DFT results

Compound & Symmetry & System & experimental value & Theory & Remark & Result \\
\hline
dicalcium cuprate & Immm & - & - & HSE06 & - & heat of formation -2.23 eV per atom \\
Zr2Co & I4/mcm & - & formation enthalpy -79.3 kJ/mol (by direct synthesis calorimetry) & vdW-DF-cx & - & heat of formation -0.28 eV per atom \\
B1 lithium chloride & - & - & C44 24.95 GPa (single crystal, 295 K) & revPBE+D3 & - & elastic stiffness coefficient c33 75.3 GPa; elastic stiffness coefficient c44 29.1 GPa; elastic stiffness coefficient c66 29.1 GPa \\
GdFeO3-type YTiO3 & - & - & - & r2SCAN & - & isotropic shear modulus 83.5 GPa; polycrystalline Young's modulus E 219 GPa; isotropic Poisson's ratio 0.312; elastic stiffness coefficient c11 320 GPa; elastic stiffness coefficient c12 152 GPa; elastic stiffness coefficient c13 163 GPa \\
LaRu4Sb12 & Im-3 & - & bulk modulus 98 GPa & SCAN & - & compression modulus 108 GPa \\
α-germanium selenide & Pnma & - & band gap 1.0 eV (single crystal, optical absorption) & r2SCANh & - & theoretical bandgap energy 1.53 eV \\
delafossite copper indium oxide & - & - & - & rVV10 & - & heat of formation -1.27 eV per atom \\
inverse spinel cobalt gallate & Imma & - & - & PBE & - & cell parameter a 5.838 Å; b-axis length 6.007 Å; c 8.482 Å \\
Ni2Si & Pnma & - & Young's modulus 160.88 GPa & revTPSS & - & isotropic shear modulus 76.6 GPa; polycrystalline Young's modulus E 207 GPa; isotropic Poisson's ratio 0.351; elastic stiffness coefficient c11 302 GPa; elastic stiffness coefficient c12 165 GPa; elastic stiffness coefficient c13 164 GPa \\
orthorhombic lead hafnate & Pbam & - & static permittivity 90 (powder) & LDA & - & static relative permittivity 82.2 \\
aluminium chloride & C2/m & - & - & HSE06+D3 & - & theoretical min. direct gap 6.73 eV \\
L12 TmPt3 & - & - & volume 16.48 Å³/atom (diffraction) & revTPSS & - & average volume per atom 16.4 Å³ per atom \\
titanite (calcium titanium silicate) & C2/c & - & bulk modulus 131.4 GPa (titanite structure, A2/a, isothermal, high-pressure phase, fit to data above 3.6 GPa, K' fixed at 4, high-pressure X-ray diffraction) & BEEF-vdW & - & compression modulus 120 GPa \\
Na2MnGe2Se6 & I4/mcm & - & a = 7.772, c = 19.077 Å (153 K, diffraction) & r2SCAN0 & - & cell parameter a 7.974 Å; c 19.104 Å \\
chalcopyrite copper gallium diselenide & - & - & a = 5.618, c = 11.01 Å (chalcopyrite, 298 K) & PBE0 & - & cell parameter a 5.644 Å; c 11.102 Å \\
marcasite-type RuP2 & Pnnm & - & volume 14.42 Å³/atom (diffraction) & vdW-DF2 & - & average volume per atom 16.1 Å³ per atom \\
spinel iron chromite & - & - & a = 8.377 Å (cubic spinel, 298 K) & BLYP & - & cell parameter a 8.481 Å \\
RbPb2Cl5 & P2_1/c & - & - & r2SCAN+D4 & - & heat of formation -1.68 eV per atom \\
TbInO3 & P63cm & on the r2SCAN structure & - & r2SCANh & 4f levels left out & theoretical bandgap energy 3.35 eV \\
beryl (Be3Al2Si6O18) & - & - & volume 11.64 Å³/atom (diffraction) & PBEsol, at 300 K with vibrations, on the crystal relaxed again in that & - & average volume per atom 11.9 Å³ per atom \\
AlB2-type scandium diboride & - & - & formation enthalpy -307 kJ/mol (298 K, solute-solvent drop calorimetry) & revPBE & - & heat of formation -0.82 eV per atom \\
ZrGeTe4 & Cmc2_1 & - & optical gap 0.5 eV (roughly, an indirect gap, at room temperature, from a Tauc plot, on bulk flakes) & HSE06, corrected for spin-orbit coupling & - & theoretical bandgap energy 0.81 eV \\
MAX-phase Ti2GaN & - & - & - & HSEsol & - & average volume per atom 12.5 Å³ per atom \\
Cs2PdSe8 & I41/acd & - & - & optB88-vdW & - & cell parameter a 15.077 Å; c 12.919 Å \\
MgTe2O5 & Pbcn & - & - & r2SCANh & - & heat of formation -1.59 eV per atom \\
Cs2Sb & Pnma & - & a = 15.985, b = 6.319, c = 10.995 Å (diffraction, on the paper's own axes) & BEEF-vdW & - & cell parameter a 16.788 Å; b-axis length 6.564 Å; c 11.531 Å \\
hcp Cd & P63/mmc & - & shear modulus 24.52 GPa (hcp (A3)), Young's modulus 50 GPa (hcp), Poisson's ratio 0.3 (293 K, isotropic solid), C11 121 GPa (hexagonal, single crystal, 293 K, isothermal), C12 39.5 GPa (hexagonal, single crystal, 300 K), C13 40.53 GPa (hcp, single crystal, 300 K, adiabatic) & revPBE+D3 & - & isotropic shear modulus 23.3 GPa; polycrystalline Young's modulus E 61.5 GPa; isotropic Poisson's ratio 0.323; elastic stiffness coefficient c11 109 GPa; elastic stiffness coefficient c12 47.0 GPa; elastic stiffness coefficient c13 42.3 GPa \\
orthorhombic copper germanate & Pmma & - & CuGeO3 (dehydrated dioptase type, R-3): band gap 3.47 eV (powder, 300 K, UV-VIS reflectance) & HSE06+D3 & - & theoretical min. direct gap 4.02 eV \\
mixed-valence perovskite CsAuCl3 & - & - & a = 7.495, c = 10.88 Å (tetragonal distorted perovskite, powder X-ray diffraction) & PBEsol & - & cell parameter a 7.327 Å; c 10.835 Å \\
defect chalcopyrite cadmium thiogallate & - & - & volume 22.37 Å³/atom (diffraction) & revPBE+D3 & - & average volume per atom 21.8 Å³ per atom \\
SrMgSnSe4 & Fdd2 & after r2SCAN+rVV10 structural relaxation & - & HISS & - & theoretical min. direct gap 3.26 eV \\
BaSn2S5 & Pccn & - & - & HSE06+D3 & - & theoretical min. direct gap 2.69 eV \\